DFT results

Task: estimate the DFT-PBEsol result for the silver copper fluoride Ag2CuF4 (Cmce) ((001) in-plane biaxial strain of -0.5%).
Answer: volume per atom 15.1 Å³ per atom

As measured, CO2 (Pa-3) has a volume of 14.82 Å³/atom (150 K, diffraction).
Q: What does DFT (LDA) give for CO2 (Fm-3m)?
A: The volume per atom is 7.0 Å³ per atom.

Experimentally, Y2Si2O7 (C2/m) has a volume of 12.91 Å³/atom (100 K, diffraction).
Task: estimate the MACE-MPA-0 (machine-learned potential) result for Y2Si2O7 (Fd-3m).
Answer: volume per atom 10.4 Å³ per atom

Task: estimate the DFT-r2SCAN result for the calcium silver silicide CaAg2Si2 (I4/mmm) ((100) in-plane biaxial strain of -2.4%).
Answer: volume per atom 18.5 Å³ per atom

Q: What does DFT-HSE06 give for Rh2CoPtAl4 (R-3m) (remark: doubtful)?
A: The volume per atom is 13.2 Å³ per atom.

Q: What does PET-OMAD-S (machine-learned potential) give for the lanthanum lutetium aluminum oxide LaLuAl2O6 (P4/mmm)?
A: The volume per atom is 10.4 Å³ per atom.

Task: estimate the DFT-PBEsol result for In2Al2P3Sb (Cm).
Answer: volume per atom 24.6 Å³ per atom

Task: estimate the r2SCAN+D3(BJ) result for C2N2Te3 (Pnma).
Answer: volume per atom 25.6 Å³ per atom

Q: What does r2SCAN+D3(BJ) give for NiTeBr (C2/m)?
A: The volume per atom is 22.6 Å³ per atom.

Task: estimate the SevenNet-0 (machine-learned potential) result for Sc4N2Se3 (C2/m).
Answer: volume per atom 19.3 Å³ per atom

Q: What does PET-OMat-S (machine-learned potential) give for LiGe2P3 (Imm2)?
A: The volume per atom is 20.8 Å³ per atom.

Measurements on Mg2GeO4 (Fd-3m) find a volume of 10.01 Å³/atom (diffraction).
Q: What does DFT-r2SCAN give for Mg2GeO4 (I-42d)?
A: The volume per atom is 12.2 Å³ per atom.